Simulation summary

With LDA, we obtain for Hg2MnZnS2Se2 (P1) (-1.5% biaxial strain in the (001) plane) a largest spin moment on one atom of 4.527 μB.
With rMGGAC, we obtain for BaMnWO6 (P312) (+2% uniaxial strain along [11-20]) (remark: doubtful: the run may have ended in a false, metastable or unconverged electronic or spin state) a largest spin moment on one atom of 2.906 μB.
With PBEsol, we obtain for VInSbF6 (P3) a largest spin moment on one atom of 2.252 μB.
Calculations on NbVF6 (I4/mmm) (+3% biaxial strain in the (001) plane) with v2-sregTM yield a largest spin moment on one atom of 2.414 μB.
With HSE06, we obtain for FeNbO4 (F222) a largest spin moment on one atom of 4.124 μB.
Calculations on NiCd3O4 (Pmmm) with AM05 yield a largest spin moment on one atom of 1.395 μB.
Calculations on LiMnCl6 (C2/m) with r²SCAN+rVV10 yield a largest spin moment on one atom of 2.938 μB.
Calculations on NaFeO6Br (P312) with PBEsol+SOC yield a largest spin moment on one atom of 1.663 μB and a largest orbital moment on one atom, in size of 0.005 μB.
Calculations on GdGa3O6 (R3) with RS-DDH yield a largest spin moment on one atom of 6.842 μB.
Calculations on BaSr2FeO5 (Immm) with PBEsol (remark: doubtful: the k-mesh, or the interpolation on it, may be too coarse) yield a largest spin moment on one atom of 2.260 μB.
Calculations on Cu2CoBr4 (I-42m) with HSE06 yield a largest spin moment on one atom of 2.651 μB.
Calculations on Rb2MoH4Br2 (I4/mmm) with HSE06 yield a largest spin moment on one atom of 1.838 μB.
Calculations on AgMnInTe3 (P1) with LDA+U yield a largest spin moment on one atom of 4.448 μB.
Calculations on MoVS2Se2 (P3m1) (at 3 GPa) with HSE06+D3(BJ) yield a largest spin moment on one atom of 1.033 μB.
Calculations on rhombohedral La2MnNiO6 (R-3) with WC yield a largest spin moment on one atom of 2.688 μB. In the lab, La2MnNiO6 (double perovskite) shows an ordered moment of 3 μB (ceramic, for Mn, neutron diffraction).
With PBEsol+U, we obtain for Ca2FeO3 (P-3m1) a largest spin moment on one atom of 3.698 μB.
Calculations on Cs2MoF5 (P4/mmm) (+0.75% biaxial strain in the (001) plane) with r2SCAN (remark: not the ground state) yield a largest spin moment on one atom of 1.948 μB, an energy relative to the unstrained cell of 0.294 meV/atom and a mean in-plane stress, positive in tension of 0.271 GPa.
With r²SCAN+D3(BJ), we obtain for VSeBr (P21/m) a largest spin moment on one atom of 1.962 μB.
With PBEsol+SOC, we obtain for Cs2NaFeCl6 double perovskite (Fm-3m) a largest spin moment on one atom of 3.865 μB and a largest orbital moment on one atom, in size of 0.034 μB. Experiment gives it an ordered moment of 3.4 μB (for Fe, 1.5 K, neutron powder diffraction).
With PBEsol, we obtain for InMnVBr6 (P312) (remark: doubtful) a largest spin moment on one atom of 4.358 μB.
With PBEsol+U, we obtain for Mn2GeSe4 (I-42m) a largest spin moment on one atom of 4.395 μB.
With SCAN+rVV10, we obtain for MnCr2Se4 (P-1) (-1% biaxial strain in the (001) plane) a largest spin moment on one atom of 4.189 μB.
With LDA, we obtain for NaMnSb (P4/nmm) (-1.5% uniaxial strain along [100]) a largest spin moment on one atom of 4.482 μB. Measurements on unstrained NaMnSb (PbFCl type, P4/nmm) find an ordered moment of 4.08 μB (for Mn, extrapolated to 0 K).
Calculations on MoO2 (Fm-3m) with PBEsol yield a largest spin moment on one atom of 1.401 μB.